Calculated properties

| Formula | Space group | System | Method | Result | lab value |
|---|---|---|---|---|---|
| hexagonal BePo | P6$_{3}$mc, No. 186 | - | HSE06 | calculated least direct gap 2.47 eV; calculated band gap with spin-orbit coupling 1.51 eV | - |
| Lu3Fe5O12 | Ia-3d | - | r²SCAN+U | calculated least direct gap 2.30 eV | - |
| HgGa2O4 | Pnma | - | HSE06 | calculated least direct gap 3.22 eV; calculated band gap with spin-orbit coupling 2.98 eV | - |
| K8FeSb7S16 | C2 | - | HSE06 | calculated least direct gap 1.93 eV; calculated band gap with spin-orbit coupling 1.92 eV | - |
| monoclinic K$_{3}$SiPo$_{3}$ | C2/c, No. 15 | - | r²SCAN+rVV10 | calculated least direct gap 1.63 eV | - |
| monoclinic TiOF$_{2}$·2H$_{2}$O | P2$_{1}$, No. 4 | - | HSE06 | calculated least direct gap 4.76 eV | - |
| Y3Ga3Ti2O12 | Ia-3d | - | HSE06 | calculated least direct gap 2.15 eV; calculated band gap with spin-orbit coupling 2.15 eV | - |
| monoclinic BiSe$_{2}$ | C2/m, No. 12 | - | HSE06 | calculated least direct gap 1.21 eV; calculated band gap with spin-orbit coupling 0.65 eV | - |
| Ba3Nb2O7(O2) | Cm | - | HSE06 | calculated least direct gap 5.78 eV; calculated band gap with spin-orbit coupling 5.69 eV | - |
| triclinic Ta$_{2}$Sc$_{3}$S$_{10}$ | P-1, No. 2 | no spin | r²SCAN+D4 | calculated least direct gap 1.28 eV | - |
| triclinic V$_{8}$O$_{9}$ | P-1, No. 2 | - | HSE06 | calculated least direct gap 1.35 eV; density 5.32 g/cm³; energy above competing phases 13 meV/atom | - |
| orthorhombic TiBa$_{2}$O$_{4}$ | Pnma, No. 62 | - | HSE06 | calculated least direct gap 3.72 eV; calculated band gap with spin-orbit coupling 3.51 eV | - |
| triclinic V$_{2}$Hg$_{3}$O$_{6}$ | P-1, No. 2 | - | r²SCAN+rVV10 | calculated least direct gap 1.78 eV | - |
| AcVO3 | I4/mcm | - | HSE06 | calculated least direct gap 2.79 eV; density 8.66 g/cm³; energy above competing phases -142 meV/atom | - |
| trigonal AgMgLaAs$_{2}$ | P3m1, No. 156 | - | HSE06 | calculated least direct gap 1.81 eV; calculated band gap with spin-orbit coupling 1.08 eV | - |
| CuHg2InS4 | Pmn21 | - | HSE06 | calculated least direct gap 0.73 eV; calculated band gap with spin-orbit coupling 0.72 eV | - |
| Cs2TeO4 | Pnma | - | HSE06 | calculated least direct gap 4.92 eV; calculated band gap with spin-orbit coupling 4.93 eV | - |
| tetragonal Ac$_{3}$Si$_{6}$N$_{11}$ | P4bm, No. 100 | - | HSE06 | calculated least direct gap 4.62 eV; calculated band gap with spin-orbit coupling 4.57 eV | - |
| triclinic SbTe$_{2}$F$_{6}$ | P-1, No. 2 | - | HSE06 | calculated least direct gap 1.54 eV | - |
| anti-CdCl2-type Cs2O | R-3m | - | HSE06 | calculated least direct gap 2.92 eV; calculated band gap with spin-orbit coupling 2.26 eV | smallest direct gap = 2.2 eV (powder, 4.2 K, optical absorption), band gap = 2.0 eV |
| tetragonal Y$_{3}$Si$_{6}$N$_{11}$ | P4bm, No. 100 | - | HSE06 | calculated least direct gap 4.38 eV; density 4.13 g/cm³; energy above competing phases -47 meV/atom | - |
| orthorhombic Mg$_{3}$K$_{2}$CsF$_{9}$ | Cmcm, No. 63 | - | HSE06 | calculated least direct gap 8.73 eV | - |
| tetragonal ordered Sn$_{0.25}$Ge$_{0.25}$Si$_{0.5}$ | I-42d, No. 122 | - | HSE06 | calculated least direct gap 1.21 eV; calculated band gap with spin-orbit coupling 0.97 eV | - |
| orthorhombic NbBa$_{2}$As$_{3}$ | Pnma, No. 62 | - | HSE06 | calculated least direct gap 1.08 eV | - |